Computed values

cubic elemental iron in No. 225
functional: PBEsol
remark: doubtful
volume: 9.9 Å³/atom
experiment: volume 11.58 Å³/atom (diffraction)

trigonal Cd2HgZn3Se6 in No. 156
functional: MACE-MPA-0+D3(BJ) (machine-learned potential)
ΔE_f: -0.54 eV atom⁻¹